Calculated properties

formula & space group & theory & result & measured \\
\hline
tetragonal Ni₂NbTi₂ & P4/mbm & r2SCAN meta-GGA & dip position in the reflection spectrum 410 nm; reflectance at the dip 53 % & - \\
CaTi2Rh3 & P4/mmm & r2SCAN meta-GGA & avg. Bader charge (Ca) 1.26 e; avg. Bader charge (Ti) 1.50 e; avg. Bader charge (Rh) -1.42 e & - \\
rhombohedral Pb₂LiRbBr₆ & R3 & r²SCAN + SOC & band gap E_g including spin-orbit coupling (r2SCAN) 2.14 eV & - \\
orthorhombic PbSr₂S₃ & Immm & r²SCAN shifted to the HSE06 gap + SOC & refractive index n_a at 589 nm 2.67; refractive index along the b axis at 589 nm 3.50; refractive index n_c at 589 nm 2.65 & - \\
Sr2La4Bi3N2 & I4/mmm & r²SCAN+rVV10 & real part ε_1 of the complex permittivity for 633 nm light 11; imaginary part of the dielectric function at 633 nm 6.0 & - \\
orthorhombic VScMgS₄ & Imma & r2SCAN meta-GGA & E_hull 42 meV atom⁻¹; crystal binding energy relative to isolated atoms 4.85 eV atom⁻¹; density 2.88 g cm⁻³ & - \\
cubic SrK₁₀Si₁₂ & I-43m & r2SCAN meta-GGA & occupation n_3p per K atom 6.0; occupied K 3p band center relative to the valence band maximum -14.68 eV; occupation n_3p per Si atom 3.2; occupied Si 3p band center relative to the valence band maximum -1.64 eV & - \\
Li4GeIrO6 & C2 & r2SCAN meta-GGA & E_hull 17 meV atom⁻¹; crystal binding energy relative to isolated atoms 4.69 eV atom⁻¹; density 6.09 g cm⁻³; ΔE_f with SOC -1.842 eV atom⁻¹ & - \\
Y6Mg23 & Fm-3m & r2SCAN meta-GGA & DOS at the Fermi level 0.59 per eV per atom & - \\
orthorhombic C₆H₅IO & P2₁2₁2₁ & HSE06 hybrid DFT & computed smallest direct band-gap energy E_g,dir 4.61 eV; computed band gap including spin-orbit coupling 4.43 eV; computed direct band gap with SOC 4.55 eV & - \\
MoO3 & R3c & HSE06 hybrid DFT & computed smallest direct band-gap energy E_g,dir 3.74 eV; computed band gap including spin-orbit coupling 3.62 eV & MoO3 (orthorhombic alpha-MoO3, Pnma): smallest direct gap 3.2 eV (nanostructure, diffuse reflectance spectroscopy); MoO3 (α): band gap 3.0 eV (approximate, reported values vary from 2.7 to 3.2 eV) \\
monoclinic ReCsCl₂F₆ & P2₁/c & r2SCAN meta-GGA & occupation n_2p per F atom 5.5; occupied F 2p band center relative to the valence band maximum -5.06 eV & - \\
hexagonal ZnMg₁₄Sb & P-6m2 & r2SCAN meta-GGA & DOS at the Fermi level 0.34 per eV per atom & - \\
SrAu2Al5 & Immm & r2SCAN meta-GGA & unscreened Drude plasma frequency ħω_p 4.93 eV; minimum principal-axis bare plasma energy ħω_p,min 4.36 eV; first (lowest) plasmon energy 14.27 eV; α_s (opaque sample) 41 %; daylight transmittance of a 10 nm film 14 %; width of the hyperbolic frequency range 0.00 eV & - \\
tetragonal U₂RaO₇ & I4₁/amd & r2SCAN meta-GGA & m_n* parallel to the (001) plane 11 mₑ & - \\
trigonal PtCaSbO₆ & P-31c & r2SCAN meta-GGA & shear modulus 50.4 GPa; Young modulus 132 GPa; Poisson's ratio (μ) 0.30; density 6.36 g cm⁻³; bulk modulus 98.0 GPa; universal anisotropy index A^U 0.82 & - \\